Computed values

1. CrMgO₄ (#63), Nb_Cr center, 25% Nb-doped: PBEsol length of lattice vector a 5.552 Å, b-axis lattice constant 8.453 Å, length of lattice vector c 6.376 Å, average nearest-neighbor distance at the 4-coordinate dopant site 1.838 Å, change in cell volume per atom 3.158 %
2. NbC (F-43m), (110) surface, 10.2 Å film: SCAN theoretical VBM–CBM gap 0.00 eV [experiment: bulk NbC (Fm-3m): band gap 0 eV (a metal, no gap)]
3. (112̄0)-oriented Al₂AsInP₂ surface (#156), 4.0 Å slab: PBE0@PBE theoretical minimum direct band gap 3.559 eV
4. HfTi3Si4 (Pmmm): PBEsol near-Fermi-level density of states (DOS, window half-width ≈ 0.4 eV) 0.560 states/eV per atom